First-principles data

## BaTe2S in P-42_1m, #113
DFT-PBE results
enthalpy of formation: -0.9 eV/atom

## Na2Zn2AsSb in P4mm, Li substituting for Zn, 25% Li
rVV10 results
density of states N(E) averaged over approximately E_F ± 0.4 eV: 0.157 states/eV per atom

## Sb2Se2Te in R3m, sheet, 2 layers
PBE+D3(BJ) results
remark: doubtful
electron affinity χ: 4.2 eV

## Si2CGe in P-4m2, #115, neutral antisite silicon on the germanium sublattice (Si_Ge), -1% biaxial strain in the (001) plane of the ordered structure, 32-atom supercell, referenced to the pure elements
DFT-PBE results
E_f: -0.3 eV

## PtCoOSe in R3m, #160
SevenNet-l3i5 (machine-learned potential) results
incompressibility: 88 GPa

## (1 1 0) NbP surface in I4_1md, #109, slab thickness = 3.5 Å
DFT-PBE results
work function Φ: 4.1 eV

## MgZnGa4O8 in F-43m, #216, neutral oxygen vacancy (V_O) (next to 3 Ga and 1 Zn), 28-site supercell
DFT-PBEsol results
average outward relaxation of the first-neighbor shell around the defect: -0.096 Å
maximum atomic displacement in the host lattice: 0.341 Å

## (10-10) ZnO surface, slab thickness = 8.5 Å
HSE06@PBE results
valence band maximum below the vacuum level: 7.4 eV
experimental value: ionisation energy 7.82 eV ((10-10) face)

## MgCdZnO3 in P2_1/m, #11, gold substituting for cadmium (Au_Cd), 1 of 4 replaced
PET-OMat-S (machine-learned potential) results
substitutional energy: 3.1 eV

## Te4TiGeO12 in P-1, #2
DFT-HSE06 results
calculated energy band gap: 4.5 eV

## SnSSe in I4_1md, #109, neutral sulfur vacancy (V_S), 24-site supercell
DFT-PBEsol results
calculated electronic gap between occupied and empty levels: 0.123 eV

## Sc3TiN4 in Pm-3m, #221, neutral titanium vacancy (V_Ti), 32-site supercell
DFT-PBEsol results
average outward relaxation of the first-neighbor shell around the defect: 0.212 Å
maximum atomic displacement in the host lattice: 0.212 Å